DFT results

PBE+D3(BJ) gives 3R-NbS$_2$ a volume of 18.5 Å3/atom.
PET-OMAD-S (machine-learned potential) predicts that trigonal C1 N2 V1 Zr2 (space group #156) has an E$_f$ of -1.39 eV per atom.
r2SCAN+rVV10 gives Sr2Bi2Te5 (space group P-3m1) a frequency of the lowest Γ-point optical mode (negative values denote imaginary frequencies) of -37.09 cm^-1.
r2SCAN gives rock-salt SnAs (space group Fm-3m) (at 4 GPa) a volume of 22.6 Å3/atom.
SevenNet-0 (machine-learned potential) gives tetragonal Ca1 Hf2 O6 Pb1 (space group #123) (remark: without LO-TO splitting) an ω$_{max}$(Γ) of 794 cm^-1.
rigid-ion Morse (force field) predicts that orthorhombic perovskite BaTiO$_3$ (remark: doubtful) has a volume of 12.8 Å3/atom. As measured, BaTiO3 (Amm2) has a volume of 12.85 Å³/atom (diffraction).
PBEsol predicts that InAlO3 (space group Pm-3m) has a bulk elastic modulus of 195 GPa.
PBE gives cubic perovskite CsHgF3 (space group Pm-3m) (+1% biaxial strain in the (001) plane) a strain energy of 1.017 meV/atom and an avg. in-plane stress (+ = tension) of 0.798 GPa.
EAM (force field) predicts that trigonal Fe1 Ni1 Pt1 (space group #156) has a volume of 12.1 Å3/atom.
PET-OMAD-S (machine-learned potential) gives cubic LaAlO3 (space group Pm-3m) (+1% uniaxial strain along [110]) a strain energy of 1.203 meV/atom and a σ (uniaxial, tension positive) of 3.479 GPa.
r2SCAN gives γ-MgH$_2$ (initially orthorhombic Pca2_1) a volume of 9.9 Å3/atom. When MgH2 (P42/mnm) is measured, the volume is 10.27 Å³/atom (diffraction).
SevenNet-l3i5 (machine-learned potential) predicts that Ru3Ni (space group Immm) (at 4.5 GPa) (remark: doubtful: it relaxed to a cell whose proportions differ from the given one's by over 8%) has a volume of 12.9 Å3/atom.
PET-OMAD-S (machine-learned potential) predicts that InCu3O2 (space group R-3m) (-0.8% biaxial strain in the (0001) plane) has a volume of 15.2 Å3/atom.
LDA gives monoclinic Ge1 Mg3 O4 (space group #8) a conduction-band effective mass of 0.40 m_0.
PBEsol predicts that tetragonal Ag1 O2 P1 (space group #99) (under 1.5 GPa pressure) has a volume of 11.8 Å3/atom.
PBEsol predicts that tetragonal La2 O2 Sb1 (space group #139) (at the lattice parameters of La$_2$BiO$_2$) has a computed E$_g$ of 0.00 eV. In experiments on La2 O2 Sb1 (anti-ThCr2Si2 type tetragonal, I4/mmm), the band gap is 0.17 eV (film, optical absorption).
PBE predicts that trigonal As5 Ga5 In1 Sb1 (space group #156) has an E$_f$ of -0.28 eV per atom.
PET-MAD-S 1.6 (machine-learned potential) predicts that hexagonal P2 S3 Ti3 (space group #189) ((0001) biaxial strain, ε$_∥$ = -1.5%, ε$_⊥$ = 0) has a strain energy of 8.948 meV/atom and an avg. in-plane stress (+ = tension) of -5.798 GPa.
r2SCAN gives rhombohedral Ga2 In1 N3 (space group #146) a theoretical density of 6.423 g cm⁻³, a ⟨d$_{NN}$⟩ of 1.980 angstrom, a cell parameter a of 5.732 angstrom, a unit-cell parameter c of 16.15 angstrom and an In-site bond length averaged over the 4 nearest neighbours of 2.124 angstrom.
LDA predicts that orthorhombic As3 B2 In1 (space group #42) (remark: doubtful) has a density of states within about 0.2 eV of the Fermi energy of 0.110 states/eV per atom.
r2SCAN predicts that cubic O4 Si1 Ti1 (space group #216) (under 2 GPa pressure) (remark: doubtful) has a reciprocal of the direction-averaged inverse hole effective mass of 1.655 m_0.
PBEsol predicts that orthorhombic Al1 Ni1 W2 (space group #25) (under 8 GPa pressure) has a total density of states (TDOS) at E$_F$ of 0.964 states/eV per atom and a Fermi-surface average of v$_F$ of 2.655 10⁵ m/s.
r2SCAN gives an isolated sheet of Mo1 S4 W1 a ⟨d$_{NN}$⟩ of 2.414 angstrom, a vertical distance between the top and bottom atoms of 3.451 angstrom, a cell parameter a of 3.199 angstrom, a cell length b of 5.708 angstrom and a S-site bond length averaged over the 3 nearest neighbours of 2.442 angstrom.
MACE-MPA-0 (machine-learned potential) gives monoclinic Al1 As2 Ga4 In1 P4 (space group #8) (biaxial ε$_∥$ = +1%, (100) plane) a strain energy of 2.284 meV/atom and an avg. in-plane stress (+ = tension) of 1.570 GPa.